DFT results

PET-OMAD-S (machine-learned potential) run on ordered Nb1.5Ta1.5Al (R32) finished: elastic constant C44 = 70.99 GPa, Poisson's ratio from the Hill-averaged bulk and shear moduli = 0.336, longitudinal wave velocity of the polycrystalline aggregate = 4.639 km s⁻¹, transverse sound velocity v_t of the polycrystalline aggregate = 2.304 km s⁻¹, θ_D from elastic constants = 299.1 K
MS2 run on RuIr2 (Amm2) finished: electronic DOS in a window of about ±0.2 eV centered on the Fermi energy = 0.985 states/eV per atom
DFT-PBE run on cubic lead hafnate finished: computed smallest valence-to-conduction band gap at the same k-point = 2.431 eV [measured: PbHfO3 (perovskite, Pbam): band gap = 3.4 eV (optical measurement)]
DFT (LDA) run on Li2BiGaO4 (P-3m1) finished: effective mass of electrons = 0.30 m0
DFT-PBE run on Ag-Pd-Sn compound Ag2PdSn (Pm), biaxially strained by -1.5% in the (100) plane finished: electronic DOS in a window of about ±0.2 eV centered on the Fermi energy = 0.351 states/eV per atom, E(ε) − E(0) = 2.779 meV per atom, ⟨σ_∥⟩ (tension positive) = -1.455 GPa
DFT-PBEsol run on Co-Pd compound Co6Pd (P-3m1), biaxially strained by +1.5% in the (0001) plane (remark: doubtful) finished: magnetization M = 1.44 μB per atom
DFT-PBE run on chalcopyrite CuBS2 finished: computed smallest valence-to-conduction band gap at the same k-point = 1.687 eV [measured: optical gap = 3.61 eV (at an unstated temperature, by diffuse reflectance, on a powder)]
DFT-r2SCAN run on ordered Ge0.5Si4.5C (Cm), biaxially strained by +3% in the (010) plane finished: unit cell dimension a = 19.25 Å, cell length b = 3.536 Å, c-axis length = 6.474 Å, mass per unit volume = 2.791 g/cm³, mean nearest-neighbour (NN) spacing = 2.113 Å, minimum distance from C to its nearest neighbors = 1.966 Å
DFT-PBEsol run on tin carbide (Sn5C3) (P-43m) (remark: without LO-TO splitting) finished: top zone-centre optical mode = 475 cm^-1
DFT-PBEsol run on rhodochrosite (manganese carbonate), biaxially strained by +2% in the (10-10) plane finished: magnetization M = 0.00 μB per atom
DFT-r2SCAN run on umangite (Cu3Se2), biaxially strained by -1% in the (001) plane finished: electronic DOS in a window of about ±0.2 eV centered on the Fermi energy = 0.831 states/eV per atom, E(ε) − E(0) = 0.788 meV per atom, ⟨σ_∥⟩ (tension positive) = -0.746 GPa
LAK run on scandium titanium nitride (ScTiN2) (P4/mmm), P4/mmm-ordered, unlike-pair fraction 22% finished: electronic DOS in a window of about ±0.4 eV centered on the Fermi energy = 0.269 states/eV per atom
DFT-PBEsol run on copper gallium aluminum oxide (CuGa2Al3O8) (Cm), applied [001]–[010] shear of +3.38% finished: E(ε) − E(0) = 2.686 meV per atom, τ = 2.385 GPa
DFT-PBE run on silicon-III finished: unit cell dimension a = 6.661 Å, mass per unit volume = 2.525 g/cm³, mean nearest-neighbour (NN) spacing = 2.335 Å, minimum distance from Si to its nearest neighbors = 2.335 Å, longest Si bond length in the first coordination shell = 2.397 Å [measured: a = 6.636 Å (bc8), density = 2.559 g/cm³ (Si-III (gamma), cubic, metastable, after pressure release)]
DFT-PBEsol run on platinum nickel germanide (PtNiGe) (Pm), uniaxially strained by -1% along [001] finished: electronic DOS in a window of about ±0.2 eV centered on the Fermi energy = 0.274 states/eV per atom, E(ε) − E(0) = 0.517 meV per atom, uniaxial stress (+ tensile, − compressive) = -0.899 GPa
DFT-PBE run on Tb-Co-Al compound Tb2CoAl (P63cm) finished: unit cell dimension a = 7.609 Å, c-axis length = 10.15 Å